- CoSb2O6 (space group P-31m), neutral Co-on-Sb antisite, 27-atom cell: r2SCAN (remark: not the ground state) theoretical widest gap near the Fermi level 0.868 eV, theoretical gap between filled and empty levels 0.000 eV; vs expt.: undoped CoSb2O6 (P42/mnm): optical gap = 1.82 eV (powder, UV-visible spectroscopy)
- SnCu2S3(110) (space group Cmc21), 11.4 Å film: HSE06 electron affinity 4.54 eV
- SrTe3 (space group P-421m): PBEsol lattice constant a 7.764 Å, lattice constant c 4.145 Å
- Zn5Hf4Mg(110) (space group P4/mmm), 6.9 Å film: r2SCAN theoretical band gap 0.00 eV